Computed values

With PET-OMAD-S (machine-learned potential), we obtain for ordered Sn0.2Ge0.8Se0.2Te0.8 (Cm) (-2% biaxial strain in the (010) plane) a strain-induced change in total energy of 5.261 meV/atom and an average in-plane normal stress (+ tensile, − compressive) of -1.655 GPa.

Calculations on Ge1 O4 Zr1 (Cmmm) with MACE-MPA-0 (machine-learned potential) yield a V/N of 12 Å^3/atom. When Ge1 O4 Zr1 (I41/a) is measured, the volume is 10.41 Å³/atom (diffraction).

With GW (G₀W₀@PBE), we obtain for Ge1 O4 Ti1 (P-4m2) a calculated minimum vertical band gap of 3.163 eV.

With HSE06@PBE, we obtain for Ge3 S1 Te2 (P-3m1) a calculated minimum vertical band gap of 0.618 eV.

Calculations on 6H-SiC (P63mc) (started as P63mc) with MEAM (force field) yield a V/N of 10 Å^3/atom. When it is measured, the volume is 10.36 Å³/atom (6-layer polytype, diffraction).

Calculations on Br1 Cu2 Sb1 (P3m1) with optB88-vdW yield a near-Fermi-level density of states (DOS, window half-width ≈ 0.4 eV) of 0.419 states/eV per atom.

Calculations on ordered CsGe0.5Sn0.5BrCl2 (I4/mmm) with r2SCAN yield a density of 3.776 g/cm³, a mean nearest-neighbour distance of 2.917 Å, a cell parameter a of 7.664 Å, a cell parameter along the c axis of 11.36 Å and a Ge-site bond length averaged over the 6 nearest neighbours of 2.681 Å.

With PET-OMAD-S (machine-learned potential), we obtain for Sc2InAlN4 (P2/m) (-3% biaxial strain in the (010) plane) a strain-induced change in total energy of 28.12 meV/atom and an average in-plane normal stress (+ tensile, − compressive) of -14.53 GPa.